Calculated properties

At the rVV10 level, Na2 Pb2 S3 (space group C2/m) (remark: doubtful: it includes the strain energy of another functional's geometry) shows a formation energy from the elements of -0.9 eV/atom. According to HSE06, Mg3Cd2Se5 (space group I-4m2) (on the lattice of Mg3Hg2Se5) has a lowest optical-branch frequency at the BZ center (negative for an imaginary mode) of 41.69 cm-1. According to PBEsol, LiAgGa2Te4 (space group I-4) has a mean atomic volume of 29 Å³/atom. At the r²SCAN+rVV10 level, Cu1 In3 Ni2 (space group Cmmm) shows a density of states within about 0.2 eV of the Fermi energy of 0.417 states/eV per atom. At the r2SCAN level, GaAl2P2Sb (space group I-4m2) (at 3 GPa) shows a lowest optical-branch frequency at the BZ center (negative for an imaginary mode) of 83.22 cm-1, a lattice thermal conductivity at 300 K, averaged over x, y and z of 31.12 W m⁻¹ K⁻¹, a lattice contribution to the thermal conductivity normal to the c axis at 300 K of 36.08 W m⁻¹ K⁻¹ and an isotopically pure lattice thermal conductivity κ_pure at 300 K, averaged over x, y and z of 32.06 W m⁻¹ K⁻¹. According to PBEsol, CdZn4S2Te3 (space group Cm) has a bulk elastic modulus of 56 GPa. According to PET-MAD-S 1.6 (machine-learned potential), As1 Bi1 Ca1 Mg2 (space group P3m1) has a lowest optical-branch frequency at the BZ center (negative for an imaginary mode) of 85.86 cm-1, a lattice thermal conductivity at 300 K, averaged over x, y and z of 2.937 W m⁻¹ K⁻¹, a lattice contribution to the thermal conductivity normal to the c axis at 300 K of 3.065 W m⁻¹ K⁻¹, a c-axis component of the lattice thermal conductivity tensor at 300 K of 2.682 W m⁻¹ K⁻¹ and an isotopically pure lattice thermal conductivity κ_pure at 300 K, averaged over x, y and z of 2.951 W m⁻¹ K⁻¹. At the HSE03 level, As3 Ga1 In6 Sb4 (space group Cm) shows a calculated Eg of 0.0 eV. According to MACE-MPA-0 (machine-learned potential), Co5PtCu6 (space group P-62m) has a bulk elastic modulus of 176 GPa. When SiO2 (P3121) is measured, the volume is 12.58 Å³/atom (diffraction). At the PET-OMat-S (machine-learned potential) level, SiO2 (space group Ama2) shows a mean atomic volume of 16 Å³/atom. According to r²SCAN+SOC, Al2 Cu2 Se5 Zn1 (space group Cm) has a harmonic average of the effective mass of holes over crystal directions of 0.495 m_e. At the PBEsol level, KCuTe (space group P63/mmc) shows a lowest optical-branch frequency at the BZ center (negative for an imaginary mode) of 34.38 cm-1, a lattice thermal conductivity at 300 K, averaged over x, y and z of 3.036 W m⁻¹ K⁻¹, a lattice contribution to the thermal conductivity normal to the c axis at 300 K of 4.046 W m⁻¹ K⁻¹, a c-axis component of the lattice thermal conductivity tensor at 300 K of 1.017 W m⁻¹ K⁻¹ and an isotopically pure lattice thermal conductivity κ_pure at 300 K, averaged over x, y and z of 3.081 W m⁻¹ K⁻¹.